1. rhombohedral MoSTe (R3m, no. 160): PBE+D3(BJ) V/N 20.4 Å^3/atom
2. tetragonal Sr2IrO4 (strontium iridium oxide) (I4/mmm, no. 139): PBE ΔEf -1.94 eV atom⁻¹
3. K4CdAs2 (R-3m): PBEsol direction-averaged hole mass mh (harmonic mean) 1.891 m₀
4. tetragonal LaOCl (P4/nmm, no. 129): revPBE CBM effective mass 0.81 m₀
5. Pt2STe, isolated sheet, +0.5% uniaxial strain along a shortest lattice vector: PBEsol density of states N(E) averaged over approximately EF ± 0.2 eV 0.556 states/eV per atom, strain energy per atom 0.042 meV per atom, uniaxial stress (tension positive) 0.204 N/m
6. tetragonal HfGeO4 (P-4m2, no. 115), at 16 GPa: r2SCAN CBM effective mass 0.29 m₀
7. AlB2-type HfB2 (P6/mmm), +0.8% biaxial strain in the (0001) plane: PBEsol (remark: without LO-TO splitting) ω_max(Γ) 792 cm⁻¹
8. trigonal InGaP2 (indium gallium phosphide) (P3m1, no. 156), +0.8% biaxial strain in the (0001) plane: PBEsol computed bandgap energy 0.55 eV [experiment: unstrained Ga0.5In0.5P (alloy, F-43m): band gap = 1.9 eV (298 K, direct, random alloy (disordered Ga/In))]
9. tetragonal Ga2PN (P-4m2, no. 115), at 8 GPa: MACE-MPA-0 (machine-learned potential) softest optical mode frequency at q = 0 (negative if unstable) 101.7 cm⁻¹
10. monoclinic NiSbTe4 (P2/m, no. 10), -0.8% biaxial strain in the (010) plane: LDA (VWN) computed bandgap energy 0.00 eV
11. Hf2SnGeO8 (Cmm2): HSE06 computed bandgap energy 4.29 eV
12. cubic Laves phase Au2Na, -1.5% uniaxial strain along [110]: PBEsol density of states N(E) averaged over approximately EF ± 0.2 eV 0.228 states/eV per atom, strain energy per atom 1.327 meV per atom, stress along the uniaxial loading direction (positive for tension) -1.567 GPa
13. rhombohedral GeC (R-3m, no. 166): GFN1-xTB (tight binding) (remark: without LO-TO splitting) ω_max(Γ) 941 cm⁻¹
14. trigonal Ga2PAs (P3m1, no. 156): GW (G0W0@PBE) computed Eg (direct) 1.187 eV [experiment: GaP0.5As0.5 (alloy, F-43m): smallest direct gap = 2.04 eV (polycrystal, 1e+17 carriers per cm³, 300 K, electroreflectance)]
15. trigonal Ge2Y2Te5 (P-3m1, no. 164): PET-OMat-S (machine-learned potential) (remark: doubtful: it includes the strain energy of another functional's geometry) ΔEf -0.76 eV atom⁻¹
16. cubic C (Fd-3m, no. 227), +4.5% uniaxial strain along [001]: GW (G0W0@PBE) computed Eg (direct) 6.852 eV [experiment: unstrained C (diamond, Fd-3m): smallest direct gap = 7.3 eV]
17. wurtzite MgTe (P63mc): PBE+D3(BJ) V/N 32.9 Å^3/atom [experiment: volume = 33.00 Å³/atom (diffraction)]
18. ScInAlN3 (Imm2): GW (G0W0@PBE) computed bandgap energy 3.11 eV
19. SnBr2 (Pnma): r2SCAN+rVV10 ΔEf -1.03 eV atom⁻¹ [experiment: formation enthalpy = -259 kJ/mol]
20. cubic VO2 (vanadium oxide) (Fm-3m, no. 225): PET-OMat-S (machine-learned potential) softest optical mode frequency at q = 0 (negative if unstable) 343.7 cm⁻¹
21. monoclinic La2NiSnO6 (lanthanum nickel tin oxide) (P21/c, no. 14), +0.5% biaxial strain in the (001) plane: PBE maximum first-shell O–neighbour separation r_max 2.136 Å, ε⊥ (normal to the (001) plane) -0.494 %
22. rock-salt PbTe (Fm-3m), -2% biaxial strain in the (001) plane: LDA strain energy per atom 12.38 meV per atom, mean in-plane stress (negative in compression) -3.268 GPa
23. orthorhombic MgHgSeTe (Pmm2, no. 25): PET-OMat-S (machine-learned potential) ΔEf -0.60 eV atom⁻¹
24. SiO2 (Ima2): PBEsol V/N 18.2 Å^3/atom [experiment: SiO2 (P3221): volume = 12.56 Å³/atom (diffraction)]
25. monoclinic CdZn3O4 (cadmium zinc oxide) (Cm, no. 8): LAK (remark: doubtful: it includes the strain energy of another functional's geometry) ΔEf -1.65 eV atom⁻¹
26. hexagonal LaCu2 intermetallic (P6/mmm, no. 191): r2SCAN V/N 20.6 Å^3/atom [experiment: volume = 20.76 Å³/atom (diffraction)]
27. Ge3Si2C (Imm2), at 15 GPa: revTPSS density of states N(E) averaged over approximately EF ± 0.2 eV 0.125 states/eV per atom
28. Ge3Si7 (R3m), -1.5% biaxial strain in the (0001) plane: PBE strain energy per atom 6.181 meV per atom, mean in-plane stress (negative in compression) -3.112 GPa
29. monoclinic IrCoGeSi (P21, no. 4): PBE V/N 13.1 Å^3/atom
30. hexagonal Zr5Sn3O (zirconium tin oxide) (P63/mcm, no. 193): r2SCAN density of states N(E) averaged over approximately EF ± 0.4 eV 0.481 states/eV per atom
31. trigonal In2Ga3YN6 (indium gallium yttrium nitride) (P3m1, no. 156), -1.5% biaxial strain in the (0001) plane: PET-MAD-S 1.6+D3(BJ) (machine-learned potential) V/N 13.5 Å^3/atom
32. InGaNAs (R3m): r2SCAN density 5.979 g/cc, average nearest-neighbor distance 2.135 Å, unit cell dimension a 3.770 Å, unit cell dimension c 18.52 Å, average of the 4 shortest interatomic distances from the N site 2.186 Å